DFT results

Sn₂Cd₄S₄TeSe in Amm2 was studied in PET-OMAD-S (machine-learned potential), where its volume equals 22.9 Å³ per atom. Sn₂CdMgO₆ in R3 ((0001) biaxial strain, ε = +2%) was studied in GGA-PBE, where its volume equals 12.9 Å³ per atom. BaSrZr2O6 in P4/mmm was studied in GGA-PBEsol, where its volume equals 14.4 Å³ per atom. Within PET-OMat-S (machine-learned potential), Al₂Ga₃InP₂As₄ in P1 (+2% uniaxial deformation along [100]) is found to have a volume of 23.8 Å³ per atom. Within GFN1-xTB (tight binding), Al₂GaBAs₄ in Cm (+2.4% uniaxial deformation along [100]) is found to have a volume of 20.1 Å³ per atom. AlInN₂ in P3m1 was studied in PET-OMat-S (machine-learned potential), where its volume equals 13.2 Å³ per atom. TaHfCSi in R3m ((0001) biaxial strain, ε = +1.2%) was studied in PET-MAD-S 1.6 (machine-learned potential), where its volume equals 14.7 Å³ per atom. Within CHGNet 0.3.0 (machine-learned potential), magnetite (Fe₃O₄) (+2.4% uniaxial deformation along [111]) (remark: not the ground state) is found to have a volume of 11.2 Å³ per atom. In the lab, unstrained Fe3O4 (Fd-3m) shows a volume of 10.51 Å³/atom (14 K, diffraction). Zn3SO2 in Cmc21 was studied in MACE-MPA-0+D3(BJ) (machine-learned potential), where its volume equals 14.0 Å³ per atom. SrGeMoO6 in P312 (-1.5% biaxial strain in the (11-20) plane) was studied in GGA-PBE, where its volume equals 13.6 Å³ per atom. Within r2SCAN+rVV10, demicheleite-(Br) (BiSBr) in Pnma (+1.2% uniaxial strain along [010]) is found to have a volume of 27.4 Å³ per atom. As measured, unstrained BiSBr (Pnma) has a volume of 26.00 Å³/atom (diffraction). B1 TaC (-2% uniaxial deformation along [111]) was studied in PET-OMat-S (machine-learned potential), where its volume equals 11.1 Å³ per atom. Measurements on unstrained TaC (Fm-3m) find a volume of 11.04 Å³/atom (diffraction).